Simulation summary

## trigonal EuAl2Si2 in P-3m1, No. 164, uniaxial [0001] strain of +1%
r2SCAN results
max. atomic spin moment ms: 6.468 μB

## β-AgBiSe2
PBEsol results
cell volume per atom: 24 Å³/atom
expt.: volume 24.77 Å³/atom (diffraction)